| compound | space group | system | functional | remark | result | lab value |
|---|---|---|---|---|---|---|
| orthorhombic TaW(0 1 0) | Cmmm | 9.3 Å thin film | WC | - | density of states within about 0.2 eV of the Fermi energy 0.800 states/eV per atom | - |
| orthorhombic tridymite (SiO2) | C2221 | - | PBEsol+D3(BJ) | - | computed minimum direct energy gap 5.840 eV | SiO2 (P42/mnm): optical gap 8.75 eV (single crystal, 290 K, optical absorption threshold) |
| CoNiSi4 | C2/m | - | DFT (PBEsol) | - | V/N 12.6 Å³/atom | - |
| orthorhombic CdInGaO4 | Imma | - | revPBE+D3(BJ) | doubtful | reciprocal of the direction-averaged inverse hole effective mass 1.444 m_0 | - |
| trigonal YScAlN3 | P3m1 | neutral Al_Sc, 24-site supercell | HSE06 hybrid DFT | - | computed largest gap near E_F 1.510 eV; computed HOMO-LUMO energy gap ΔE_HL 1.510 eV | - |
| trigonal GeBi2Sb2Te7 | P3m1 | neutral Sb_Te (site 5 of 7), 36-site supercell | optB86b-vdW | - | computed largest gap near E_F 0.308 eV; computed HOMO-LUMO energy gap ΔE_HL 0.000 eV | - |
| ordered Cd0.5Mg0.5Cl2 | - | 2D sheet | HSE06 hybrid DFT | - | electron affinity 3.29 eV | - |
| orthorhombic Fe3Co2Ni(1 0 0) | Cmmm | 5.7 Å thin film | MEAM (force field) | - | surface energy per unit area 2.28 J m⁻² | - |